{"formula": "Pb₂CdSe₃", "sg": "P3̄m1", "xc": "PBE", "atomic volume [A^3/atom]": 27.8}
{"formula": "KScHg₂F₈", "sg": "Cm", "xc": "WC", "atomic volume [A^3/atom]": 20.5}
{"formula": "BaMnAsCl", "sg": "Cm", "case": "+2.4% biaxial strain in the (001) plane", "xc": "rev-vdW-DF2", "atomic volume [A^3/atom]": 29.7}
{"formula": "SrInVO₄", "sg": "I4mm", "case": "under 5 GPa pressure", "xc": "r2SCAN", "remark": "doubtful: the cells may be in different spin or electronic states, so their differences needn't come from the stated change", "atomic volume [A^3/atom]": 12.6}
{"formula": "cubic K₂SiF₆", "sg": "Fm3̄m", "case": "biaxially strained by +1% in the (001) plane", "xc": "PBE", "atomic volume [A^3/atom]": 16.0, "experiment": "unstrained K2SiF6 (Fm-3m): volume = 14.99 Å³/atom (diffraction)"}
{"formula": "Ge₂SeS", "sg": "Pmc2₁", "xc": "rev-vdW-DF2", "atomic volume [A^3/atom]": 22.3}
{"formula": "TaNbC₂", "sg": "Fd3̄m", "xc": "MACE-MPA-0 (machine-learned potential)", "atomic volume [A^3/atom]": 11.3}
{"formula": "Mg₄ZnO₅", "sg": "C2/m", "xc": "PBE", "atomic volume [A^3/atom]": 9.7}
{"formula": "Cu₂CdSnO₄", "sg": "P3̄m1", "xc": "PET-OMat-S (machine-learned potential)", "atomic volume [A^3/atom]": 15.1}
{"formula": "SnGeBi₂Te₅", "sg": "Cm", "case": "uniaxial strain ε = +3.6% along [100]", "xc": "PET-MAD-S 1.6 (machine-learned potential)", "atomic volume [A^3/atom]": 35.0}
{"formula": "CdZn3Se2Te2", "sg": "Pm", "case": "-1.2% biaxial strain in the (001) plane", "xc": "SevenNet-0 (machine-learned potential)", "atomic volume [A^3/atom]": 27.6}
{"formula": "rock-salt SnSe", "xc": "r2SCAN", "atomic volume [A^3/atom]": 27.3, "experiment": "volume = 27.27 Å³/atom (diffraction)"}
{"formula": "Mg2SSe", "sg": "P3m1", "xc": "PBEsol+D3", "atomic volume [A^3/atom]": 24.3}
{"formula": "HfZrC₂", "sg": "P4/mmm", "case": "uniaxial strain ε = -1.5% along [100]", "xc": "PBE", "atomic volume [A^3/atom]": 12.7}
{"formula": "wurtzite BN", "case": "biaxially strained by -0.75% in the (0001) plane", "xc": "non-SCC DFTB (tight binding)", "atomic volume [A^3/atom]": 6.3, "experiment": "unstrained BN (F-43m): volume = 5.91 Å³/atom (diffraction)"}
{"formula": "Zn₃O₄", "sg": "Fd3̄m", "case": "biaxially strained by +2.4% in the (111) plane", "xc": "PBEsol", "atomic volume [A^3/atom]": 10.9}
{"formula": "HfTi₃N₂", "sg": "Amm2", "xc": "PET-MAD-S 1.6 (machine-learned potential)", "atomic volume [A^3/atom]": 13.1}
{"formula": "Hg7SSe6", "sg": "Imm2", "xc": "Stillinger-Weber (force field)", "atomic volume [A^3/atom]": 27.7}
{"formula": "Mg₂Ni", "sg": "Fm3̄m", "xc": "MACE-MPA-0 (machine-learned potential)", "atomic volume [A^3/atom]": 19.6, "experiment": "Mg2Ni (P6222): volume = 17.25 Å³/atom (diffraction)"}
{"formula": "Cr₂OTeI₂", "sg": "Pmm2", "xc": "r²SCAN+rVV10", "atomic volume [A^3/atom]": 25.6}
{"formula": "Ge₂Y₂Te₅", "sg": "P3̄m1", "case": "biaxially strained by -3% in the (0001) plane", "xc": "rev-vdW-DF2", "atomic volume [A^3/atom]": 29.7}
{"formula": "VMnB₄", "sg": "Pmmm", "xc": "PBE", "atomic volume [A^3/atom]": 7.7}
{"formula": "InBP₂", "sg": "P4̄m2", "xc": "rSCAN", "atomic volume [A^3/atom]": 17.8}
{"formula": "gamma-Ni", "xc": "PBEsol", "atomic volume [A^3/atom]": 10.4, "experiment": "volume = 10.94 Å³/atom (293 K, diffraction)"}